Simulation summary

Q: What does HSE06 hybrid DFT give for the (11-20) surface of Ca4N2BrI (R-3m) (3.7 Å film)?
A: The ionization potential is 3.73 eV.

Q: What does rev-vdW-DF2 give for a sheet of Zr4Se3Te5 (Pm) (2 layers)?
A: The density of states within about 0.2 eV of the Fermi level is 0.258 states/eV per atom.

Task: estimate the HSE06 hybrid DFT result for arsenic-site silicon (site 5 of 6) in In7AlAs8 (Pmm2, #25) (with 12.5% silicon).
Answer: calculated gap between filled and empty levels 0.000 eV

Task: estimate the DFT-LDA result for Al3Sb2As (Cmcm, #63).
Answer: density of states within about 0.4 eV of the Fermi level 0.334 states/eV per atom

Q: What does MACE-MPA-0 (machine-learned potential) give for Sc3Co2RhPt6 (C2/m)?
A: The volume is 15.4 Å³ per atom.

Q: What does DFT-LDA give for a sheet of NbSe2IBr (P-1) (4 layers)?
A: The electron affinity is 4.41 eV.

Task: estimate the PET-OMat-S (machine-learned potential) result for a neutral silicon-on-germanium antisite in Co2Ni2GeSi3 (Pm, #6) (relative to the pure elements, supercell of 32 atoms).
Answer: formation energy -0.54 eV

Q: What does DFT (PBEsol) give for monoclinic NbTe2 (C2/m)?
A: The density of states within about 0.4 eV of the Fermi level is 0.413 states/eV per atom.

Task: estimate the r2SCAN meta-GGA result for Ag substituting for Cd in a sheet of CdI2 (1 in 16).
Answer: work function 6.25 eV

Q: What does LDA+U give for a neutral vacancy on the oxygen sublattice (site 6 of 6) in RbMnO2 (P-1, #2) (periodic cell with 24 atoms) (remark: not the ground state; doubtful: a missing or small moment may come from starting with too little spin, or none)?
A: The net spin moment of the cell is 24 μB and the largest spin moment on one atom is 4.358 μB.

Experimentally, MnCoGe (P63/mmc) has an ordered moment of 2.4 μB (hexagonal Ni2In-type, for Mn, NMR).
Q: What does rVV10 give for MnCoGe (P6_3/mmc, #194)?
A: The density of states within about 0.4 eV of the Fermi level is 0.815 states/eV per atom, the spin polarisation near the Fermi level is -13.14 % and the largest spin moment on one atom is 2.301 μB.

Q: What does DFT (PBEsol) give for the (0 0 1) facet of osmium disilicide (OsSi2) (Cmce, #64) (film thickness 10.3 Å)?
A: The surface energy is 2.26 J/m².